Compound	Symmetry	System	Functional	Theoretical smallest direct gap [eV]	experimental value
antifluorite Li2S	-	-	PBE+D3(BJ)	4.485	-
stishovite (SiO2)	-	+2% uniaxial strain along [100]	GW (G₀W₀@PBE)	8.271	unstrained SiO2 (P42/mnm): optical gap = 8.75 eV (single crystal, 290 K, optical absorption threshold)
rock-salt SrO	Fm-3m	-	B3LYP	5.311	smallest direct gap = 5.79 eV (at X, at an unstated temperature, by optical measurements, on a single crystal)
cubic perovskite LiBaF3	-	-	GW (G₀W₀@PBE)	9.911	optical gap = 10.08 eV (single crystal, VUV absorption edge)
wurtzite AlN	-	at 4 GPa	GW (G₀W₀@PBE)	5.989	AlN (2H, P63mc) at ambient pressure: band gap = 6.2 eV (direct)
ScGaN2	R-3m	at 4 GPa	HSE03	4.020	-
cubic CaF2	Fm-3m	-	PBE+D3(BJ)	7.530	smallest direct gap = 11.7 eV (fluorite, single crystal, Γ15-Γ1 interband transition, above exciton peak, reflection spectra)
trigonal CaAlSiH	P3m1	-3% biaxial strain in the (0001) plane	DFT (LDA)	1.423	-